When InSb2Se4Br (C2/m) is measured, the volume is 27.35 Å³/atom (293 K, diffraction). PBE+D3(BJ) predicts that InSb2Se4Br (C2/m) has a cell volume per atom of 27.0 Å^3/atom.
DFT-r2SCAN predicts that W substituting for V in rutile VO2 (P42/mnm) (25% W) has a DOS within ~0.4 eV of E_F of 0.631 states/eV per atom.
PBE+D3(BJ) predicts that I4La3O4Y (No. 107) has a K_0 of 33 GPa.
DFT-r2SCAN predicts that a neutral B vacancy (site 1 of 3) in hP12-WB2 (P63/mmc) (48-atom cell, B-rich) has a formation energy of 2.58 eV.
PET-OMat-S (machine-learned potential) predicts that a neutral Al-on-Mo antisite (Al_Mo) in Al5Mo (No. 182) (48-site supercell, μ_Mo at the Mo-rich limit) has a formation energy of 2.70 eV.
PBE+D3(BJ) gives ordered Sn0.25Ge0.375Si0.375 (No. 156) an enthalpy of formation of 0.10 eV atom⁻¹.
r2SCAN+D4 predicts that the ordered Ga0.5Al0.5As(11-20) surface (No. 156) (16.0 Å thick) has a calculated bandgap of 1.47 eV.
DFT (LDA) gives vanadium disilicide (No. 70) a DOS within ~0.2 eV of E_F of 0.486 states/eV per atom.
DFT-PBEsol predicts that Ga2NP (No. 156) has an enthalpy of formation of -0.24 eV atom⁻¹.
PET-OMAD-S (machine-learned potential) predicts that ordered Sc0.75Al0.25N (No. 47) has an enthalpy of formation of -1.83 eV atom⁻¹.
PET-OMAD-S (machine-learned potential) predicts that Mg2Cd2HgSSe4 (Pm) has an enthalpy of formation of -0.77 eV atom⁻¹.
DFT (LDA) gives a Si-for-N substitution (Si_N) (next to 3 Al and 1 Sc) in ordered Sc0.5Al0.5N (No. 160) (1 out of 14) an a-axis lattice constant of 3.302 Å, a cell length c of 16.06 Å, a mean distance between the dopant and its 4 nearest neighbours of 2.423 Å and a relative change in volume per atom of 5.005 %.
DFT-PBEsol gives a neutral Ge-on-Si antisite (Ge_Si) (site 1 of 4) in ordered Si0.5Ge0.5 (No. 156) (calculated in a cell of 32 atoms) an average outward relaxation of the first-neighbor shell around the defect of 0.034 Å and a maximum host-atom displacement of 0.043 Å.
PET-OMat-S (machine-learned potential) predicts that Al4MoTi (No. 10) has a frequency of the lowest Γ-point optical mode (negative values denote imaginary frequencies) of 113.7 cm^-1.
DFT-PBEsol gives Se substituting for S in pyrite-type NiS2 (Pa-3) (1 in 16) an energy of substitution of 0.26 eV.
DFT-PBEsol predicts that a film, in (0001) orientation, of antimony (approximately 15 Å thick, with Sn on the outermost Sb sites) (remark: doubtful) has a work function Φ of 4.60 eV.